Calculated properties

| formula | space group | case | theory | remark | result | lab value |
|---|---|---|---|---|---|---|
| 2H-WSe2 | P63/mmc | Pt substituting for W, 12.5% Pt | r2SCAN+rVV10 | - | lattice parameter a 3.360 angstrom; unit-cell edge length c 13.17 angstrom; avg. dopant–NN distance (6 neighbors) 2.557 angstrom; atomic volume change ΔΩ/Ω0 2.077 % | - |
| AlIrTa | No. 189 | - | DFT-r2SCAN | - | lattice parameter a 7.432 angstrom; unit-cell edge length c 2.921 angstrom; crystal density 14.27 g/cm³; mean nearest-neighbour (NN) spacing 2.664 angstrom; minimum distance between any two atoms 2.590 angstrom | - |
| arsenic telluride | No. 2 | point defect Bi_{Te} (6-fold site), 1 in 21 | rVV10 | - | lattice parameter a 4.155 angstrom; length of lattice vector b 4.165 angstrom; unit-cell edge length c 10.18 angstrom; avg. dopant–NN distance (6 neighbors) 3.031 angstrom; atomic volume change ΔΩ/Ω0 -0.054 % | - |
| Ga₂Ir₂MgNiZr₃ | No. 38 | - | DFT-r2SCAN | doubtful: the k-mesh, or the interpolation on it, may be too coarse | lattice parameter a 3.339 angstrom; length of lattice vector b 12.68 angstrom; unit-cell edge length c 7.266 angstrom | - |
| CaSc₂Zn₉ | No. 12 | point defect Al_{Zn} (site 2 of 3), 1 in 27 | DFT-r2SCAN | - | lattice parameter a 9.147 angstrom; length of lattice vector b 5.282 angstrom; unit-cell edge length c 8.887 angstrom; avg. dopant–NN distance (6 neighbors) 2.636 angstrom; atomic volume change ΔΩ/Ω0 0.317 % | - |
| InZnZr₂ | No. 139 | - | DFT-r2SCAN | - | lattice parameter a 4.389 angstrom; unit-cell edge length c 8.391 angstrom; crystal density 7.453 g/cm³; mean nearest-neighbour (NN) spacing 3.036 angstrom; minimum distance between any two atoms 3.036 angstrom | - |
| KNbO3 | Amm2 | Ta substituting for Nb, 1 in 8 | DFT-r2SCAN | - | lattice parameter a 3.969 angstrom; length of lattice vector b 5.705 angstrom; unit-cell edge length c 5.728 angstrom; avg. dopant–NN distance (6 neighbors) 2.011 angstrom; atomic volume change ΔΩ/Ω0 -0.328 % | - |
| Cu₃Ga₂Y | No. 191 | point defect Sn_{Ga}, 1 in 12 | DFT-r2SCAN | - | lattice parameter a 5.282 angstrom; unit-cell edge length c 3.945 angstrom; avg. dopant–NN distance (6 neighbors) 2.573 angstrom; atomic volume change ΔΩ/Ω0 1.604 % | - |
| ordered CuBS₀.₅Se₁.₅ | No. 5 | point defect As_{S}, 1 in 4 | DFT-r2SCAN | - | lattice parameter a 10.83 angstrom; length of lattice vector b 5.288 angstrom; unit-cell edge length c 5.182 angstrom; avg. dopant–NN distance (2 neighbors) 2.048 angstrom; atomic volume change ΔΩ/Ω0 1.175 % | - |
| Sc3C | R-3m | - | DFT-r2SCAN | - | lattice parameter a 3.318 angstrom; unit-cell edge length c 24.93 angstrom | - |
| P₂SrZn₂ | No. 164 | - | DFT-r2SCAN | - | lattice parameter a 4.082 angstrom; unit-cell edge length c 7.107 angstrom | a = 4.1 Å (powder, Guinier X-ray diffraction) |
| GaMg₂ | No. 194 | - | DFT-r2SCAN | - | lattice parameter a 3.148 angstrom; unit-cell edge length c 14.19 angstrom | - |